{"compound": "BeTe", "space_group": "F-43m", "system": "(100) surface, ending in half a plane of Be over Te, from the bulk band edges", "method": "r²SCAN", "VBM depth below vacuum [eV]": 5.20}
{"compound": "β-PtO2", "space_group": "Pnnm", "system": "(110) surface, ending in O over O and 2 Pt, from the bulk band edges", "method": "HSE06", "VBM depth below vacuum [eV]": 8.54}
{"compound": "(0001)-oriented rhombohedral antimony selenide surface", "space_group": "R-3m, rhombohedral", "system": "Se-terminated, with Sb beneath, from the bulk band edges", "method": "r2SCAN+rVV10", "VBM depth below vacuum [eV]": 5.12, "experiment": "Sb2Se3 (orthorhombic, Pbnm setting, Pnma): ionisation energy 5.13 eV ((100) face, XPS valence band edge and secondary electron cut-off)"}
{"compound": "(110)-oriented monoclinic RbNdW₂O₈ surface", "space_group": "C2/c, monoclinic", "system": "O-terminated, with 2 O beneath, from the bulk band edges", "method": "r²SCAN", "remark": "4f levels left out", "VBM depth below vacuum [eV]": 7.53}
{"compound": "(001)-oriented triclinic barium pyrovanadate surface", "space_group": "P-1, triclinic", "system": "O-terminated, with BaO₃ beneath, from the bulk band edges", "method": "r²SCAN", "VBM depth below vacuum [eV]": 6.47}
{"compound": "(001)-oriented Ruddlesden-Popper strontium orthostannate surface", "space_group": "I4/mmm, tetragonal", "system": "O-terminated, with Sr beneath, from the bulk band edges", "method": "HSE06", "VBM depth below vacuum [eV]": 5.33}
{"compound": "(110)-oriented cubic FeSc₂S₄ surface", "space_group": "Fd-3m, cubic", "system": "terminated by half a plane of ScS₂, with FeScS₂ beneath, from the bulk band edges", "method": "r²SCAN", "VBM depth below vacuum [eV]": 5.11}
{"compound": "(11-20)-oriented rhombohedral ordered CdTe₀.₂₅Se₀.₇₅ surface", "space_group": "R3m, rhombohedral", "system": "Cd₄TeSe₃-terminated, with Cd₄TeSe₃ beneath, from the bulk band edges", "method": "r2SCAN+rVV10", "VBM depth below vacuum [eV]": 5.42}
{"compound": "(001)-oriented orthorhombic zinc monoantimonide surface", "system": "Zn-terminated, with Sb beneath, from the bulk band edges", "method": "HSE06", "VBM depth below vacuum [eV]": 4.53}
{"compound": "(11-1)-oriented monoclinic SrP₂ surface", "space_group": "P2₁/c, monoclinic", "system": "P-terminated, with P, Sr and P beneath, from the bulk band edges", "method": "r²SCAN", "VBM depth below vacuum [eV]": 3.81}
{"compound": "C18H28Cl4N4O10S2Zn", "space_group": "P-1", "system": "(100) surface, ending in H over H (out of CH2), half a plane of H, C, CH (out of CH2) and H, from the bulk band edges", "method": "HSE06", "VBM depth below vacuum [eV]": 6.23}
{"compound": "(101)-oriented tetragonal Ag₂GaAlSe₄ surface", "space_group": "I-4, tetragonal", "system": "Se-terminated, with Ga beneath, from the bulk band edges", "method": "HSE06", "VBM depth below vacuum [eV]": 6.24}
{"compound": "(111)-oriented Heusler Ru₂CrGe surface", "system": "Ru-terminated, with Cr beneath, from the bulk band edges", "method": "HSE06", "VBM depth below vacuum [eV]": 3.91}
{"compound": "(100)-oriented orthorhombic CrThS₃ surface", "space_group": "Pnma, orthorhombic", "system": "terminated by 2 S, with Th and S beneath, from the bulk band edges", "method": "r²SCAN", "VBM depth below vacuum [eV]": 4.39}
{"compound": "(110)-oriented rock-salt thulium nitride surface", "system": "terminated by half a plane of TmN, with TmN beneath, from the bulk band edges", "method": "HSE06", "remark": "4f levels left out", "VBM depth below vacuum [eV]": 3.86}
{"compound": "CdBeS2", "space_group": "I-42d", "system": "(102) surface, ending in S over Cd2Be2S2, from the bulk band edges", "method": "r²SCAN", "VBM depth below vacuum [eV]": 6.47}